Computed values

HSE predicts that a two-dimensional structure of WSSe (remark: doubtful) has an E_vac − E_VBM of 5.5 eV.

revPBE gives ordered W₀.₅Mo₀.₅O₃ (P4cc) ((110) plane strained biaxially by -2%) a calculated bandgap of 0.8 eV.

GGA-PBE predicts that NaNbS2 (P63/mmc) (-3.6% biaxial strain in the (10-10) plane, other dimensions held) has a total energy per atom referenced to zero strain of 31.57 meV/atom and a ⟨σ_∥⟩ (tension positive) of -8.131 GPa.

GGA-PBEsol predicts that lithium metathioborate (R3m) (remark: without LO-TO splitting) has a highest phonon wavenumber at q = 0 (without LO–TO splitting) of 944 cm⁻¹.

r²SCAN predicts that BaCoF₄ (Cmc2₁) ((001) plane strained biaxially by -0.5%) has a volume of 15 A^3/atom. In the lab, unstrained BaCoF4 (Cmc21) shows a volume of 15.11 Å³/atom (296 K, diffraction).

r²SCAN gives Mo₂As₂O (R3̄m) a near-Fermi-level density of states (DOS, window half-width ≈ 0.2 eV) of 0.663 states/eV per atom.

GGA-PBEsol predicts that La₂YLuO₆ (Pm) (remark: doubtful) has an electron effective mass of 0.67 m₀.

PET-MAD-S 1.6 (machine-learned potential) predicts that TiMoN (I4₁md) (-2.4% [100] uniaxial strain) has a volume of 12 A^3/atom.

GGA-PBE predicts that NbCr₂Si₆ (C222) ((001) plane strained biaxially by -1%) has a near-Fermi-level density of states (DOS, window half-width ≈ 0.2 eV) of 0.457 states/eV per atom, a total energy per atom referenced to zero strain of 3.464 meV/atom and a ⟨σ_∥⟩ (tension positive) of -4.095 GPa.

vdW-DF-cx gives Ge₄N₄OS (Cm) an electron effective mass of 0.32 m₀.

GGA-PBEsol gives half-Heusler MgAuSn (F4̄3m) (under 6 GPa) a near-Fermi-level density of states (DOS, window half-width ≈ 0.2 eV) of 0.322 states/eV per atom and an average band velocity magnitude at E_F of 10.54 10⁵ m/s.

GGA-PBEsol gives Li₇NbO₆ (R3) ((0001) plane strained biaxially by +2%) a calculated lowest direct band-gap energy E_dir of 3.938 eV.

GGA-PBEsol gives BaSc2TiO6 (Imm2) a transverse elastic wave velocity in the polycrystal of 3.542 km/s and a Debye characteristic temperature from elastic data of 506.9 K.

GFN1-xTB (tight binding) gives ordered GaAs₀.₇₅P₀.₂₅ (Cm) ((001) plane strained biaxially by -1%) a volume of 23 A^3/atom.

DFT-LDA predicts that Ni3Cu3Sn2 (Pmm2) (+2.4% biaxial strain in the (001) plane, other dimensions held) has a near-Fermi-level density of states (DOS, window half-width ≈ 0.2 eV) of 0.509 states/eV per atom, a total energy per atom referenced to zero strain of 16.27 meV/atom and a ⟨σ_∥⟩ (tension positive) of 8.213 GPa.

r²SCAN predicts that ScYAl2O6 (P-3m1) has an electron effective mass of 0.44 m₀.